Simulation summary

DFT (PBE) gives a (11$\bar{2}$0)-oriented surface of gallium aluminum antimonide GaAlSb$_{2}$ [P3m1] (6.6 Å film) a calculated energy band gap of 0.48 eV.
hybrid DFT (HSE06) predicts that the indium gallium nitride In$_{5}$GaN$_{6}$ [P31m] has a calculated energy band gap of 0.97 eV.
RPBE+D3 predicts that GaAlSe3 [Cc] has a calculated energy band gap of 1.51 eV.
DFT (r2SCAN) predicts that a (100)-oriented surface of W-Mo compound WMo$_{3}$ [C2/m] (4.4 Å film) has a calculated energy band gap of 0.00 eV.
r2SCAN+SOC gives a sheet of tantalum tungsten sulfide TaWS$_{4}$ [Pmma] (2 layers) a calculated energy band gap of 0.00 eV.
PBE0@PBE gives a sheet of SnPS$_{3}$ [R$\bar{3}$] (2 layers) a calculated energy band gap of 2.87 eV.
PBE0@PBE predicts that a sheet of tungsten sulfide WS$_{2}$ [P6$_{3}$/mmc] (2 layers) has a calculated energy band gap of 2.55 eV. As measured, WS2 (2H monolayer, P63/mmc) has an optical gap of 2.02 eV (monolayer, film, 80 K, photoluminescence).
DFT (LDA) gives a sheet of beryllium chloride BeCl$_{2}$ [P$\bar{3}$m1] (2 layers) a calculated energy band gap of 5.69 eV.
DFT (PBEsol) gives the magnesium cadmium selenide MgCdSe$_{2}$ [I$\bar{4}$2d] a calculated energy band gap of 1.49 eV.
PBE+D3(BJ) predicts that a sheet of TaSn2S3Se3 [Cm] (1 layer) has a calculated energy band gap of 0.00 eV.
HSE03 predicts that a sheet of GeBi$_{2}$Te$_{4}$ [R$\bar{3}$m] (2 layers) has a calculated energy band gap of 0.87 eV. As measured, bulk GeBi2Te4 (R-3m) has a band gap of 0.18 eV.
DFT (PBE) predicts that the (001) surface of Pt [Fm-3m] (6.0 Å film) has a calculated energy band gap of 0.00 eV. Experimentally, bulk Pt (Fm-3m) has a band gap of 0 eV (a metal, no gap).
HSE06@PBE predicts that a sheet of SnGeSeTe [Pmc2$_{1}$] (1 layer) has a calculated energy band gap of 1.16 eV.
WC gives a (010) film of LaBO$_{3}$ (about 8 Å thick) a calculated energy band gap of 3.80 eV.
DFT (PBEsol) predicts that a (010)-oriented surface of barium strontium oxide BaSr$_{4}$O$_{5}$ [Immm] (5.2 Å film) has a calculated energy band gap of 2.17 eV.
HSEsol gives monoclinic HfO$_{2}$ a calculated energy band gap of 5.52 eV. In experiments on it, the band gap is 5.8 eV (monoclinic).
B3LYP predicts that NaSr3BiO6 [R-3c] has a calculated energy band gap of 3.57 eV.
DFT (LDA) predicts that a sheet of tantalum vanadium selenide Ta$_{3}$VSe$_{8}$ [C2/m] (1 layer) has a calculated energy band gap of 0.00 eV.
DFT (PBEsol) gives TiWCP [R3m] a calculated energy band gap of 0.00 eV.
HSE06@PBE predicts that wurtzite InP [P63mc] has a calculated energy band gap of 1.61 eV. When InP (P63mc) is measured, the band gap is 1.42 eV (nanostructure, 300 K, photoluminescence).
hybrid DFT (HSE06) gives a (11-20) film of As (about 10 Å thick) a calculated energy band gap of 0.00 eV.
DFT (r2SCAN) predicts that a (311)-oriented Cu surface (14.0 Å film) has a calculated energy band gap of 0.00 eV. In experiments on bulk Cu (Fm-3m), the band gap is 0 eV (a metal, no gap).
HSEsol predicts that InSc$_{2}$GaAl$_{2}$N$_{6}$ [Cm] has a calculated energy band gap of 3.36 eV.
revPBE predicts that a (11$\bar{2}$0)-oriented LiInAsCl surface [R3m] (4.2 Å film) has a calculated energy band gap of 2.19 eV.
hybrid DFT (HSE06) predicts that the lanthanum aluminum lutetium oxide La$_{2}$AlLuO$_{6}$ [Pm] has a calculated energy band gap of 5.21 eV.
r2SCAN+rVV10 predicts that a (110)-oriented surface of Co-Rh-Al compound CoRhAl$_{2}$ [P4/mmm] (8.3 Å film) has a calculated energy band gap of 0.00 eV.
PBE+D3(BJ) predicts that Mo$_{2}$SSe$_{3}$ [P2$_{1}$/m] has a calculated energy band gap of 0.68 eV.
DFT (LDA) predicts that a sheet of GeSb$_{2}$Se$_{4}$ [R3m] (1 layer) (remark: doubtful: the gap is so narrow that the bands may be crossed or inverted) has a calculated energy band gap of 0.04 eV.
GW (G₀W₀@PBE) predicts that Al$_{4}$AsP$_{3}$ [P$\bar{4}$3m] has a calculated energy band gap of 1.93 eV.
HSEsol predicts that a sheet of CdTiCl6 [C2] (2 layers) has a calculated energy band gap of 3.27 eV.
DFT (PBE) predicts that a (0001)-oriented Zr$_{3}$CN surface [R$\bar{3}$] (10.5 Å film) has a calculated energy band gap of 0.00 eV.
HSE06@PBE gives Sb$_{4}$Se$_{3}$S$_{3}$ [Pmn2$_{1}$] a calculated energy band gap of 1.35 eV. As measured, Sb4Se3S3 (alloy, Pnma) has a band gap of 1.33 eV (nanostructure, optical absorption).